First-principles data

## Y2SeS in R3m
r²SCAN results
modulus of rigidity (G): 54 GPa
Young's modulus: 135 GPa

## Ga₃₅CrN₃₆ in No. 8
HSE06 results
calculated energy band gap: 1.79 eV

## Na₂HfTe₃ in No. 12
r2SCAN+rVV10 results
compression modulus: 32 GPa

## Ti4Zn3Ga in Pmmm
r²SCAN results
net magnetic moment μ: 0.00 μB per atom

## Nd2As4O9 in P-1
r²SCAN results
ΔHf: -2.20 eV atom⁻¹

## CaBe₂N₂ in No. 140
r²SCAN results
V/N: 10.5 A^3/atom
experimental value: volume = 10.64 Å³/atom (diffraction)

## ordered CuTe₀.₂₅S₀.₇₅ in No. 31
r2SCAN+rVV10 results
remark: with most of the surface rearranged
elongation of the Wulff shape: 1
flatness of the minimum-surface-energy crystal shape: 1.003
Wulff area fraction of the main facet family: 22 %
mean surface energy of the equilibrium morphology: 0.58 J m-2
formation energy E_f of 5 nm NPs: -0.116 eV atom⁻¹
Wulff shape sphericity Ψ: 0.96

## Ga₄Al₂O₉ in No. 165
HSE06 results
calculated energy band gap: 5.51 eV

## CuScSe₂ in No. 12, neutral selenium monovacancy
r²SCAN results
total magnetic moment difference (cell with one vacancy minus perfect cell): 0.00 μ_B

## Y2TiN in Immm
r²SCAN results
elongation of the Wulff shape: 1.11
flatness of the minimum-surface-energy crystal shape: 1.481
mean surface energy of the equilibrium morphology: 1.25 J m-2
formation energy E_f of 5 nm NPs: -0.731 eV atom⁻¹
Wulff shape sphericity Ψ: 0.91

## Ta₂Mo in No. 139, (105)-oriented surface
r2SCAN+rVV10 results
E_surf: 3.27 J m-2

## Ca₄Bi₂O₉ in No. 165
r²SCAN results
V/N: 14.4 A^3/atom

## LaPr3Co8Sb8 in P4/mmm
r²SCAN results
modulus of rigidity (G): 49 GPa
Young's modulus: 125 GPa

## YAu₄Zn₆ in No. 187
r²SCAN results
net magnetic moment μ: 0.00 μB per atom

## LaGe₃ in No. 166
r2SCAN+rVV10 results
V/N: 21.7 A^3/atom

## YAgSe2 in P212121, (012) surface
r²SCAN results
E_surf: 0.55 J m-2